Calculated properties

Compound & Space group & System & Method & Remark & Result & observed \\
\hline
ordered GeS$_{0.5}$Se$_{0.5}$ & No. 31 & at 4.5 GPa & optB88-vdW & - & volume 21.2 Å³ per atom & - \\
Si$_{2}$TaZr & No. 47 & - & PBE & - & density 8.035 g/cm³; mean distance to the nearest neighbour 2.668 Å; lattice constant a 3.743 Å; lattice constant b 3.802 Å; lattice constant c 4.768 Å; mean distance from the Ta site to its 12 nearest neighbours 2.916 Å & - \\
Rh & Fm-3m & - & PBE & - & bulk modulus 259 GPa & bulk modulus 280 GPa (fcc, 298 K, annealed) \\
rock-salt InN & Fm-3m & on the lattice of HfN & optB88-vdW & - & shear modulus (Hill average) 143.2 GPa; Young's modulus (Hill average) 369.7 GPa; elastic constant C11 505.8 GPa; elastic constant C12 189.2 GPa; elastic constant C44 133.9 GPa & - \\
CdHgS$_{4}$Zn$_{2}$ & No. 8 & - & r2SCAN & - & mean electron mass 0.15 electron masses & - \\
C15 CaPd$_{2}$ & - & - & r2SCAN & - & density 7.416 g/cm³; mean distance to the nearest neighbour 2.872 Å; lattice constant a 7.680 Å; mean distance from the Pd site to its 6 nearest neighbours 2.715 Å & a = 7.65 Å (MgCu2 type) \\
HfO$_{6}$SnSr$_{2}$ & No. 12 & - & MACE-MPA-0 (machine-learned potential) & - & shear modulus (Hill average) 80.97 GPa; Young's modulus (Hill average) 205.8 GPa; Poisson's ratio (Hill average) 0.271; longitudinal speed of sound in a polycrystal 6.134 km/s; transverse speed of sound in a polycrystal 3.437 km/s; elastic Debye temperature 475.1 K & - \\
BiFe$_{3}$GaMn$_{3}$ & No. 187 & -3% uniaxial strain along [0001] & AM05 & - & net moment 1.46 μB per atom & - \\
CdMg$_{2}$O$_{4}$Zn & No. 115 & -1% uniaxial strain along [110] & PBE+D3 & doubtful & hole mass (harmonic mean over directions) 0.712 m_e & - \\
Ba$_{2}$O$_{5}$Sb$_{2}$ & No. 14 & +1% biaxial strain in the (001) plane & r2SCAN & doubtful & hole mass (harmonic mean over directions) 1.284 m_e & - \\
NaY2CuS4 & Cmcm & +1.5% uniaxial strain along [001] & r2SCAN & - & energy relative to the unstrained cell 1.331 meV/atom; uniaxial stress, positive in tension 1.312 GPa & - \\
LiScCu2O4 & P4/mmm & - & optB88-vdW & doubtful: it includes the strain energy of another functional's geometry & energy of formation -1.95 eV per atom & - \\
ordered Hg$_{0.5}$Zn$_{0.5}$S & No. 156 & -3.6% biaxial strain in the (0001) plane, other dimensions held & Stillinger-Weber (force field) & - & lowest optical phonon at the zone centre (negative if imaginary) 85.73 cm⁻¹ & - \\
O$_{4}$SbTa & No. 65 & - & PBEsol & - & computed smallest direct gap 0.806 eV & O4SbTa (Pna21): band gap 3.7 eV (powder, diffuse reflectance) \\
ordered Cd$_{0.5}$Zn$_{0.5}$S & No. 115 & +1% uniaxial strain along [110] & PBEsol & - & volume 21.7 Å³ per atom & - \\
CuIn & No. 166 & - & PBE & - & volume 18.6 Å³ per atom & - \\
AlAs$_{3}$Ga$_{4}$Sb$_{2}$ & No. 8 & +0.8% biaxial strain in the (001) plane & SevenNet-l3i5 (machine-learned potential) & - & energy relative to the unstrained cell 0.877 meV/atom; mean in-plane stress, positive in tension 0.670 GPa & - \\
ordered Mg$_{0.5}$Cd$_{0.5}$S & No. 123 & - & PBEsol & - & volume 18.7 Å³ per atom & - \\
ordered AlP$_{0.5}$As$_{0.5}$ & No. 160 & -3.6% biaxial strain in the (11-20) plane, other dimensions held & PBE+D4 & - & energy relative to the unstrained cell 36.16 meV/atom; mean in-plane stress, positive in tension -7.998 GPa & - \\
Cd2SSe & R3m & - & r2SCAN & - & hole mass (harmonic mean over directions) 0.312 m_e & - \\
AsSbSeTe$_{2}$ & - & ultrathin sheet, +6% biaxial strain in its plane & PBEsol & doubtful: the gap is so narrow that the bands may be crossed or inverted & computed smallest direct gap 0.779 eV & - \\
AlCo$_{2}$Ir & No. 71 & -1.5% uniaxial strain along [100] & PBEsol & doubtful: the average over energy may be far from the value at the Fermi level itself, and can even change the other way & density of states within about 0.2 eV of the Fermi level 1.034 states/eV per atom & - \\
wurtzite zinc sulphide & - & -3.6% biaxial strain in the (11-20) plane & PBE & without LO-TO splitting & top optical phonon 346 cm⁻¹ & unstrained ZnS (F-43m): highest zone-centre phonon 277 cm⁻¹ (Raman scattering at room temperature) \\
As$_{3}$B$_{4}$In$_{4}$Sb$_{5}$ & No. 25 & - & PET-OMat-S (machine-learned potential) & - & energy of formation 0.32 eV per atom & - \\